Computed values

Crystal, Space group, System, Functional, Remark, Result, experiment
In3P2As, P3m1, -, GFN1-xTB (tight binding), -, modulus of rigidity (Hill average) 20.97 GPa; Hill-averaged Young's modulus 56.57 GPa; C11 94.74 GPa; C12 48.39 GPa; C13 43.25 GPa; C33 101.5 GPa, -
Hf3Mo2N5 (hafnium molybdenum nitride), Immm, -, SevenNet-l3i5 (machine-learned potential), -, modulus of rigidity (Hill average) 66.41 GPa; Hill-averaged Young's modulus 182.6 GPa; Hill-averaged Poisson ratio 0.375; polycrystalline longitudinal sound velocity 5.318 km s⁻¹; polycrystalline shear wave velocity 2.377 km s⁻¹; θ_D from elastic constants 356.2 K, -
MgI2 (magnesium iodide), R-3m, -, PBE+D3(BJ), -, modulus of rigidity (Hill average) 10.43 GPa; Hill-averaged Young's modulus 26.11 GPa; C11 49.25 GPa; C12 13.50 GPa; C13 6.13 GPa, -
Fe2IrPd intermetallic, P4/mmm, -, MACE-MPA-0 (machine-learned potential), not the ground state, modulus of rigidity (Hill average) 82.65 GPa; Hill-averaged Young's modulus 212.8 GPa; C11 306.9 GPa; C12 51.10 GPa; C13 137.1 GPa; C33 240.4 GPa, -
Rb2Cs2PCl, R-3m, -, DFT-LDA, -, modulus of rigidity (Hill average) 5.46 GPa; Hill-averaged Young's modulus 14.37 GPa; C11 25.10 GPa; C12 10.20 GPa; C13 9.61 GPa; C33 13.96 GPa, -
TaCu, P4/mmm, -, PET-OMAD-S (machine-learned potential), -, modulus of rigidity (Hill average) 64.03 GPa; Hill-averaged Young's modulus 171.3 GPa; C11 257.7 GPa; C12 163.7 GPa; C13 122.5 GPa; C33 257.6 GPa, -
LiScS2 (lithium scandium sulfide), R-3m, -, DFT (PBE), -, modulus of rigidity (Hill average) 37.07 GPa; Hill-averaged Young's modulus 90.88 GPa; C11 131.7 GPa; C12 32.09 GPa; C13 23.05 GPa, -
Mn3Pt3Ni2 intermetallic, P4mm, -, SevenNet-0 (machine-learned potential), not the ground state, modulus of rigidity (Hill average) 36.74 GPa; Hill-averaged Young's modulus 104.4 GPa; C11 315.4 GPa; C12 189.5 GPa; C13 215.2 GPa; C33 210.6 GPa, -
Al4PAs2Sb, I-42m, -, DFT (PBE), -, modulus of rigidity (Hill average) 39.19 GPa; Hill-averaged Young's modulus 97.79 GPa; C11 101.2 GPa; C12 46.02 GPa; C13 46.53 GPa, -
Pb2ZrTiO6 (lead zirconium titanium oxide), P4mm, -, PET-OMat-S (machine-learned potential), -, modulus of rigidity (Hill average) 39.44 GPa; Hill-averaged Young's modulus 101.6 GPa; relative total energy (R3m phase taken as zero) -13.00 meV atom⁻¹; Hill-averaged Poisson ratio 0.288; polycrystalline longitudinal sound velocity 4.187 km s⁻¹; polycrystalline shear wave velocity 2.284 km s⁻¹, "PbZr0.5Ti0.5O3 (alloy): shear modulus 30 GPa (ceramic, sample possibly porous)"
SiGe, Pmma, -, DFT-LDA, -, modulus of rigidity (Hill average) 61.34 GPa; Hill-averaged Young's modulus 148.6 GPa, -
Ta2Nb2WSi5, R-3m, -, PET-OMat-S (machine-learned potential), -, modulus of rigidity (Hill average) 48.48 GPa; Hill-averaged Young's modulus 131.5 GPa; C11 217.8 GPa; C12 99.90 GPa; C13 139.1 GPa; C33 179.3 GPa, -
RuSi2 (ruthenium silicide), Fm-3m, -, PET-OMAD-S (machine-learned potential), doubtful: the cell is unstable against strain in DFT, modulus of rigidity (Hill average) 22.85 GPa; Hill-averaged Young's modulus 65.62 GPa; C11 190.2 GPa; C12 161.1 GPa; C44 30.92 GPa, -
HfCoSiGe, Pm, -, MACE-MPA-0 (machine-learned potential), -, modulus of rigidity (Hill average) 45.92 GPa; Hill-averaged Young's modulus 119.8 GPa, -
GaAlSb2 (gallium aluminum antimonide), P3m1, -, DFT (PBE), -, modulus of rigidity (Hill average) 28.00 GPa; Hill-averaged Young's modulus 70.00 GPa; C11 88.26 GPa; C12 29.65 GPa; C13 20.62 GPa; C33 101.9 GPa, -
FeAgGa2 intermetallic, Amm2, -, MACE-MPA-0 (machine-learned potential), -, modulus of rigidity (Hill average) 23.77 GPa; Hill-averaged Young's modulus 65.36 GPa; Hill-averaged Poisson ratio 0.375; polycrystalline longitudinal sound velocity 3.812 km s⁻¹; polycrystalline shear wave velocity 1.707 km s⁻¹; θ_D from elastic constants 230.3 K, -
Ga2Pb intermetallic, Fd-3m, -, PET-OMat-S (machine-learned potential), -, modulus of rigidity (Hill average) 1.36 GPa; Hill-averaged Young's modulus 4.05 GPa; C11 39.21 GPa; C12 36.43 GPa; C44 1.35 GPa, -
NiAuIn2 intermetallic, P2/m, -, PET-OMat-S (machine-learned potential), -, modulus of rigidity (Hill average) 28.94 GPa; Hill-averaged Young's modulus 78.18 GPa; Hill-averaged Poisson ratio 0.350; polycrystalline longitudinal sound velocity 3.561 km s⁻¹; polycrystalline shear wave velocity 1.708 km s⁻¹; θ_D from elastic constants 209.6 K, -
galena (PbS), Fm-3m, -, PET-MAD-S 1.6 (machine-learned potential), -, modulus of rigidity (Hill average) 27.56 GPa; Hill-averaged Young's modulus 71.10 GPa; C11 130.4 GPa; C12 19.32 GPa; C44 16.53 GPa; Hill-averaged Poisson ratio 0.290, "shear modulus 34.3 GPa (treated as isotropic solid), Young's modulus 70.4 GPa (ultrasonic pulse echo), C11 127 GPa (rock salt, 300 K), C12 29.8 GPa (cubic), C44 24.8 GPa (galena, single crystal, 298 K), Poisson's ratio 0.27 (295 K, Voigt-Reuss-Hill average of measured elastic constants)"
CsGeI3, Pm-3m, with the lattice vectors of CsSnI3, PET-OMAD-S (machine-learned potential), -, modulus of rigidity (Hill average) 6.33 GPa; Hill-averaged Young's modulus 15.22 GPa; C11 22.73 GPa; C12 1.45 GPa; C44 4.41 GPa, -
Ge, -, -, GFN1-xTB (tight binding), -, modulus of rigidity (Hill average) 33.10 GPa; Hill-averaged Young's modulus 85.66 GPa; C11 104.1 GPa; C12 51.94 GPa; C44 38.80 GPa; Hill-averaged Poisson ratio 0.294, "shear modulus 52 GPa (300 K, sqrt(C44(C11-C12)/2) from single-crystal constants), Young's modulus 132 GPa, C11 129 GPa (diamond), C12 48 GPa (diamond), C44 67 GPa (single crystal, 293 K, ultrasonic), Poisson's ratio 0.278 (cubic)"
ScInN2 (scandium indium nitride), Imma, -, DFT (PBEsol), -, modulus of rigidity (Hill average) 115.6 GPa; Hill-averaged Young's modulus 289.6 GPa; ω_max(Γ) of the simulation cell 586.6 1/cm; total-energy difference E − E(ordered R-3m) 17.57 meV atom⁻¹; Hill-averaged Poisson ratio 0.253; polycrystalline longitudinal sound velocity 7.294 km s⁻¹, -
CdAs2O6, P-31m, -, PET-OMat-S (machine-learned potential), -, modulus of rigidity (Hill average) 58.74 GPa; Hill-averaged Young's modulus 152.8 GPa; C11 296.2 GPa; C12 126.1 GPa; C13 61.41 GPa; C33 150.8 GPa, -
RhCuAl4 intermetallic, P4/mmm, -, MACE-MPA-0 (machine-learned potential), -, modulus of rigidity (Hill average) 53.32 GPa; Hill-averaged Young's modulus 137.8 GPa; C11 205.2 GPa; C12 42.24 GPa; C13 66.92 GPa; C33 241.0 GPa, -